We ran PBE0 on MgPbSSe (space group R3m, #160) and found that its computed VBM–CBM gap is 1.89 eV.
We ran PBE0@PBE on ordered In0.5Al0.5P0.5As0.5 (space group Pmm2, #25) (+3% biaxial strain in the (001) plane) and found that its computed VBM–CBM gap is 2.14 eV.
We ran PW91 on Hg4SSeTe2 (space group Pm) (at 1.5 GPa) and found that its computed VBM–CBM gap is 0.00 eV.
We ran PBEsol on ordered Sc0.5In0.5N (space group R-3m, #166) (+2% biaxial strain in the (10-10) plane) and found that its computed VBM–CBM gap is 1.62 eV.
When ordered K0.5Li0.5Te (space group P6_3/mmc, #194) (at 6 GPa) is calculated with HSE06, the computed VBM–CBM gap is 0.00 eV.
When As2Ga3P (space group P3m1, #156) (P3m1 order with 33% unlike pairs) is calculated with HSE06@PBE, the computed VBM–CBM gap is 1.24 eV.
We ran HSE06@PBE on anatase HfO2 (at 9 GPa) and found that its computed VBM–CBM gap is 6.30 eV. When HfO2 (P21/c) at ambient pressure is measured, the band gap is 5.9 eV.
We ran HSE06@PBE on GaAlO3 (space group R3c) and found that its computed VBM–CBM gap is 5.36 eV. When GaAlO3 (alloy, R-3c) is measured, the band gap is 6.45 eV (film, XPS energy-loss onset).
When Al2CaHfO6 (space group P4/mmm, #123) is calculated with PBEsol, the computed VBM–CBM gap is 2.16 eV.
We ran rev-vdW-DF2 on hexagonal MoTe2 (-2% uniaxial strain along [11-20]) and found that its computed VBM–CBM gap is 0.70 eV. As measured, unstrained MoTe2 (2H, P63/mmc) has a band gap of 1.0 eV (indirect, bulk).
We ran LDA on a free-standing 2D crystal of ordered W0.5Mo0.5O3 (-0.75% biaxial strain in its plane) and found that its computed VBM–CBM gap is 0.67 eV.
When GeMnS2 (space group Pmmm, #47) is calculated with WC, the computed VBM–CBM gap is 0.00 eV.
We ran HSE06@PBE on ordered Ga0.5Al0.5N (space group P3m1, #156) (+2% biaxial strain in the (0001) plane, other dimensions held) and found that its computed VBM–CBM gap is 3.59 eV.
When AgBr5Li4 (space group I4/mmm, #139) (at 0.5 GPa) is calculated with r2SCAN+D4, the computed VBM–CBM gap is 2.21 eV.
When GaB3N3P (space group Pmm2) (at 2 GPa) is calculated with HSE06@PBE, the computed VBM–CBM gap is 2.50 eV.
When B2Ga4N3P3 (space group P3m1, #156) (at 1.5 GPa) is calculated with r2SCAN+rVV10, the computed VBM–CBM gap is 0.00 eV.
When ordered Cd0.75Zn0.25Se (space group Pm, #6) is calculated with PBE+D3, the computed VBM–CBM gap is 0.66 eV.
When ordered In0.5Ga0.5Te (space group I4/mcm, #140) (+3.6% biaxial strain in the (001) plane) is calculated with PBEsol, the computed VBM–CBM gap is 0.00 eV.
When 2H-WTe2 (space group P63/mmc) is calculated with GW (G₀W₀@LDA), the computed VBM–CBM gap is 1.11 eV. Measurements on WTe2 (1T') find a band gap of 0.06 eV (monolayer, film, epitaxial, approximate, spin-orbit gap, STS and ARPES).
When Al3GaN6Sc2 (space group Cm, #8) is calculated with PBEsol, the computed VBM–CBM gap is 3.15 eV.
We ran WC on hexagonal diamond Si (space group P63/mmc) (+1.2% biaxial strain in the (0001) plane) and found that its computed VBM–CBM gap is 0.30 eV. Experimentally, unstrained Si (4-layer polytype, P63/mmc) has a band gap of 1.2 eV (optical transmission).
When Ca2O5Te (space group C2/c, #15) is calculated with PBE, the computed VBM–CBM gap is 2.49 eV.
When ordered Rb0.4K0.6Cl (space group C2/m, #12) (+1.2% biaxial strain in the (010) plane) is calculated with PBEsol, the computed VBM–CBM gap is 4.89 eV.
We ran rSCAN on GeO4Ti (space group Cmmm, #65) and found that its computed VBM–CBM gap is 1.60 eV.